Simulation summary

crystal, symmetry, system, experiment, method, remark, result
Zr3As, "Pm-3n, No. 223", -, -, optPBE-vdW, -, Voigt-Reuss-Hill Poisson ratio ν_VRH 0.361; longitudinal wave velocity of the polycrystalline aggregate 4.564 km/s; isotropic aggregate VS 2.131 km/s; Debye characteristic temperature from elastic data 260.4 K
MnP-type NiSi, Pnma, -, -, TPSS, doubtful, density of states N(E) averaged over approximately EF ± 0.2 eV 0.245 states/eV per atom
TlAsSe2, "R3m, No. 160", -, -, PBEsol, -, incompressibility 46 GPa
Rh4Ni, "I4/m, No. 87", -, -, SG4, without LO-TO splitting, highest optical phonon frequency at Γ 240 1/cm
Cu2ScInW4O16, C2, -, -, HSE06, -, average bond length from In to its 6 closest atoms 2.158 Å; average bond length from Sc to its 6 closest atoms 2.120 Å
B3 BeSe, -, (110)-plane biaxial strain: -1.6%, -, r2SCAN, -, volume 17 Å³/atom
RbK3Br4F4, Amm2, -, -, r2SCAN, -, εs 8
Zn4Se2STe, "Pm, No. 6", -, -, LDA (VWN), doubtful: it includes the strain energy of another functional's geometry, mixing enthalpy with respect to Pmm2 Zn4Se3Te and Pmm2 Zn4S3Te 2.571 meV atom⁻¹
ordered V5In0.5Ga0.5, "C2/m, No. 12", (100)-plane biaxial strain: +1%, -, r2SCAN, -, density of states N(E) averaged over approximately EF ± 0.4 eV 0.938 states/eV per atom; elastic strain energy 2.717 meV atom⁻¹; average in-plane stress (tensile positive) 2.910 GPa
Rb2TeS2F4, "C2/m, No. 12", -, -, r2SCAN, -, highest phonon frequency at q = 0 for the cell used in the calculation 476.1 1/cm
V4CP2N, "P-3m1, No. 164", -, -, PBEsol, -, calculated energy gap 0.0 eV
AlAsO4, "I4_1md, No. 109", -, AlAsO4 (P3121): volume = 13.68 Å³/atom (diffraction), PBEsol, -, volume 9 Å³/atom